Computed values

LDA predicts that wurtzite AlN in P63mc has a calculated direct band gap of 4.197 eV. Measurements on it find a band gap of 6.02 eV.
HSE06@PBE predicts that 2H-WSe2 in P63/mmc (-2.25% biaxial strain in the (0001) plane, other dimensions held) has a calculated direct band gap of 2.249 eV. Measurements on WSe2 (P63/mmc) find a smallest direct gap of 1.69 eV (as the energy of the A exciton, extrapolated to 0 K, by reflectance contrast spectroscopy, on a flake 20 nm thick).
HSE06 predicts that GaInAl2O6 in P-3m1 has a calculated direct band gap of 4.544 eV.
GLLB-SC gives InGa2AlP4 in P-4m2 (+4.5% uniaxial strain along [001], other dimensions held) a calculated direct band gap of 2.145 eV.
PBE0@PBE gives WSTe in Pm (+2% biaxial strain in the (001) plane) a calculated direct band gap of 1.572 eV.
r2SCAN+D4 predicts that gamma-GaSe in R3m (+1.5% biaxial strain in the (0001) plane) has a calculated direct band gap of 1.102 eV. In the lab, unstrained GaSe (R3m) shows a band gap of 2.0 eV.
GW (G₀W₀@PBE) gives HfTiO4 in P-4m2 a calculated direct band gap of 3.918 eV.
HSE03 gives AlTaO$_4$ in Cmc2$_1$ a calculated direct band gap of 4.580 eV.
MS2 predicts that Ca$_2$AlVO$_6$ in Fm-3m (at 6 GPa) has a calculated direct band gap of 1.582 eV.
r2SCAN predicts that high quartz (SiO$_2$) has a calculated direct band gap of 6.508 eV. In experiments on SiO2 (P42/mnm), the optical gap is 8.75 eV (single crystal, 290 K, optical absorption threshold).
HSE06 predicts that tetragonal PbTiO$_3$ (+3.6% biaxial strain in the (100) plane) has a calculated direct band gap of 3.789 eV.
PBE predicts that orthorhombic-II HfO$_2$ has a calculated direct band gap of 3.406 eV. Experiment gives HfO2 (phase not stated) a smallest direct gap of 5.9 eV.